First-principles data

When Sc₆InAlN₈ in Pmmm (under uniaxial strain of -1.5% in the [100] direction) is calculated with DFT (PBE), the lattice parameter a is 3.135 Å, the lattice constant b is 6.347 Å, the unit cell dimension c is 9.084 Å, the crystallographic density D_x is 4.810 g/cm^3, the average nearest-neighbor distance is 2.191 Å and the minimum first-shell coordination distance d_min of Al is 2.156 Å.
We ran MS2 on γ-MoC in P-6m2 (at 12 GPa) and found that its electronic DOS in a window of about ±0.2 eV centered on the Fermi energy is 0.193 states/eV per atom, its average v_F is 5.827 10⁵ m/s, its free-carrier plasma energy averaged over all directions is 4.219 eV, its ab-plane unscreened plasma frequency is 4.365 eV, its bare c-axis plasma frequency ω_p,c is 3.911 eV and its (ρλ)_avg over directions is 16.96 10⁻¹⁶ Ω m².
We ran PET-OMAD-S (machine-learned potential) on InGa₄P₃As₂ in R3m and found that its mean atomic volume is 22 Å³/atom.
When SnCO₄ in C2 (at 7.5 GPa) is calculated with DFT (PBE), the calculated band gap is 1.1 eV.
When Y3Ni4Ge4 in Immm is calculated with DFT (PBE), the mean atomic volume is 17 Å³/atom.
We ran DFT (PBE) on MgCdSn₂O₆ in Cm (under uniaxial strain of -3% in the [100] direction) and found that its lattice parameter a is 11.46 Å, its lattice constant b is 3.274 Å, its unit cell dimension c is 7.486 Å, its crystallographic density D_x is 5.780 g/cm^3, its average nearest-neighbor distance is 2.052 Å and its minimum first-shell coordination distance d_min of O is 1.991 Å.
We ran DFT (PBE) on FePd in R-3m and found that its mean atomic volume is 14 Å³/atom.
We ran DFT (PBE) on Ba₂SrTi₃O₉ in Pmm2 (under uniaxial strain of +2% in the [010] direction) and found that its d_max from Ba to its first coordination shell is 2.987 Å and its strain averaged over the two transverse directions is -0.787 %.
Experimentally, BAs (F-43m) has a band gap of 1.83 eV (zincblende, single crystal, UV-Vis transmission). When c-BAs is calculated with HSE06@PBE, the calculated band gap is 1.8 eV.
When SnPbZr₂O₆ in Pmm2 is calculated with MACE-MPA-0 (machine-learned potential), the minimum optical phonon frequency ω_min at the Γ point (imaginary modes negative) is -79.68 cm^-1.
In the lab, WTe2 (6-layer polytype, Pmn21) shows a band gap of 0.03 eV (film, doped, 2 layers, 10 K, ARPES). When Td-WTe₂ is calculated with MS2, the calculated band gap is 0.0 eV.
When BPS₄ in I222 (+1.2% biaxial strain parallel to (001)) is calculated with PBEsol+D3, the minimum optical phonon frequency ω_min at the Γ point (imaginary modes negative) is 93.59 cm^-1.
When CdZnO2 in P-4m2 (+4.5% shear strain between [110] and [001]) is calculated with DFT-LDA, the minimum optical phonon frequency ω_min at the Γ point (imaginary modes negative) is 96.88 cm^-1.
When YB₃O₆ in Ibam (-2.4% biaxial strain parallel to (100)) is calculated with r2SCAN meta-GGA, the hole eff. mass (directional harmonic avg.) is 2.409 mₑ, the strain-induced change in total energy is 15.95 meV per atom and the average in-plane normal stress (+ tensile, − compressive) is -11.37 GPa.
When CaEu2Al3Si3 in P63/mmc is calculated with PBE+U, the lattice parameter a is 4.233 Å and the unit cell dimension c is 27.06 Å.
When Bi₃InSeTe₅ in Cm is calculated with r2SCAN meta-GGA, the enthalpy of formation is -0.3 eV/atom.
When CrZrO3 in Pnma is calculated with r2SCAN+rVV10 (remark: not the ground state), the net magnetic moment μ is 0.8 Bohr magnetons per atom.
We ran r2SCAN+rVV10 on a nanosheet of SnGeAs₄Se₈ (remark: doubtful) and found that its E_vac − E_CBM is 5.1 eV.
We ran DFT (PBE) on chalcopyrite CdSiAs₂ in I4̄2d (+4.5% biaxial strain parallel to (001)) and found that its strain-induced change in total energy is 21.48 meV per atom and its average in-plane normal stress (+ tensile, − compressive) is 2.932 GPa.
We ran Stillinger-Weber (force field) on HgZnSeTe in P3m1 (-1.5% biaxial strain parallel to (112̄0)) (remark: without LO-TO splitting) and found that its maximum zone-center phonon frequency (no LO-TO splitting) is 295 cm^-1.
We ran DFT-LDA on ordered Hf₀.₅Zr₀.₅O₂ in P4̄m2 (+0.8% biaxial strain parallel to (001)) and found that its strain-induced change in total energy is 2.638 meV per atom and its average in-plane normal stress (+ tensile, − compressive) is 4.857 GPa.
We ran PET-OMat-S (machine-learned potential) on In2GaS3 in Immm (-0.75% biaxial strain in the (001) plane) and found that its mean atomic volume is 22 Å³/atom.
Experiment gives unstrained TbN (rock salt, Fm-3m) an ordered moment of 7 μB (for Tb). We ran DFT (PBE) on TbN in Fm-3m (+1.6% uniaxial strain along [111], other dimensions held) and found that its average v_F is 0.834 10⁵ m/s, its largest on-site spin moment is 5.872 Bohr magnetons, its strain-induced change in total energy is 3.034 meV per atom and its applied uniaxial stress (σ > 0 for tension) is 4.548 GPa.
We ran r2SCAN+D3(BJ) on ordered WSe₁.₂₅Te₀.₇₅ in Pm and found that its enthalpy of formation is -0.4 eV/atom.